Simulation summary

With HSE06+D3(BJ), we obtain for InAlSSe (Pm, No. 6) a calculated energy band gap of 1.8 eV.
Calculations on Cl (P2₁/c, No. 14) with HSE06+D3(BJ) (remark: doubtful: it relaxed to a cell whose proportions differ from the given one's by over 8%) yield a calculated energy band gap of 4.2 eV.
With DFT-HSE06, we obtain for InAlGa₂P₄ (Amm2, No. 38) a calculated energy band gap of 1.9 eV.
With DFT-HSE06, we obtain for orthorhombic LaGaO3 (Pnma) (+1.5% shear strain between [001] and [010]) a calculated energy band gap of 5.4 eV. As measured, unstrained LaGaO3 (Pnma) has a band gap of 4.4 eV.
With DFT-r2SCAN, we obtain for scheelite CaWO₄ a calculated energy band gap of 4.6 eV.
With PBEsol+DMFT, we obtain for CoPdNi₄ (P3m1, No. 156) ([112̄0] axis strained uniaxially by +1.2%) a calculated energy band gap of 0.0 eV.
With DFT-r2SCAN, we obtain for Ca₃SnSe₄ (P4/mmm, No. 123) (at 1 GPa) a calculated energy band gap of 0.5 eV.
With HSE06+D3(BJ), we obtain for I8BrCl3 (P1) (-2.25% biaxial strain in the (100) plane, other dimensions held) a calculated energy band gap of 2.3 eV.
Calculations on V₃Mo₅ (P4/mmm, No. 123) (at 12 GPa) with optB88-vdW yield a calculated energy band gap of 0.0 eV.
With DFT-PBEsol, we obtain for AgScO2 (P63/mmc) a calculated energy band gap of 2.2 eV. Measurements on AgScO2 (R-3m) find an optical gap of 3.8 eV (powder, diffuse reflectance).
With DFT-PBEsol, we obtain for Y₃Ru₂Au (P4/mmm, No. 123) ([100] axis strained uniaxially by +1.5%) a calculated energy band gap of 0.0 eV.
Calculations on RbKO2 (C2/c) with DFT-r2SCAN yield a calculated energy band gap of 2.7 eV.
With DFT-HSE06, we obtain for TiTaAl6 (C2/m) a calculated energy band gap of 0.0 eV.
Calculations on Ga₅N₂AsSb₂ (Cm, No. 8) with r2SCAN+SOC yield a calculated energy band gap of 0.0 eV.
With DFT-HSE06, we obtain for In2AsPSe6Te2 (P1) a calculated energy band gap of 1.3 eV.
With DFT-HSE06, we obtain for MgHfN₂ (R3̄m, No. 166) (at 5 GPa) a calculated energy band gap of 2.2 eV.
Calculations on Pb₂Zn₂SSe₃ (Pm, No. 6) (fixed Pb₂Cd₂SSe₃ cell) with DFT-HSE06 yield a calculated energy band gap of 0.7 eV.
Calculations on Cd₃HgS₂Te₂ (P3m1, No. 156) ([0001] axis strained uniaxially by -1%) with N12 yield a calculated energy band gap of 0.0 eV.
Calculations on ZrHfMo (P3m1, No. 156) with DFT-HSE06 yield a calculated energy band gap of 0.0 eV.
With DD-r2SCANH, we obtain for Sr2MnSnO6 (I4/m) (-1.2% biaxial strain in the (001) plane) a calculated energy band gap of 2.5 eV.
Calculations on 2H-WSe₂ ([112̄0] axis strained uniaxially by +3%) with rev-vdW-DF2 yield a calculated energy band gap of 0.9 eV. In experiments on unstrained WSe2 (layered bulk crystal, P63/mmc), the band gap is 1.32 eV (scanning tunnelling spectroscopy).
Calculations on rock salt SrO with M05 yield a calculated energy band gap of 6.1 eV. When SrO (Fm-3m) is measured, the band gap is 6.1 eV (rocksalt, powder, O K-edge XES and XAS).
Calculations on WV₂B₆ (P6/mmm, No. 191) with WC yield a calculated energy band gap of 0.0 eV.
Calculations on Cs₂SrPb₂Se₄ (C2/m, No. 12) (-0.5% (001) biaxial strain) with DD-RSH-CAM yield a calculated energy band gap of 2.1 eV.
With DFT-HSE06, we obtain for LaIrAl3 (I4mm) (on the lattice of LaIrGa3) a calculated energy band gap of 0.0 eV.
Calculations on V₂MoRu (Fm3̄m, No. 225) with r2SCAN+SOC yield a calculated energy band gap of 0.0 eV.
Calculations on MgCd₂S₃ (I4̄m2, No. 119) ([001] axis strained uniaxially by +1%) with vdW-DF-C09 yield a calculated energy band gap of 1.8 eV.
Calculations on Ga₄B₃Sb₇ (R3m, No. 160) with r2SCAN+D3(BJ)-ATM yield a calculated energy band gap of 0.0 eV.
With DFT-HSE06, we obtain for Cd2MgZn3S2Se4 (P1) a calculated energy band gap of 2.4 eV.
With DFT-HSE06, we obtain for BaCdF₄ (Cmcm, No. 63) (fixed BaMgF₄ cell) a calculated energy band gap of 5.9 eV.
With HSEsol, we obtain for ScInN₂ (R3̄m, No. 166) a calculated energy band gap of 2.1 eV.
Calculations on HfSeTe (P3̄m1, No. 164) with HISS yield a calculated energy band gap of 0.0 eV.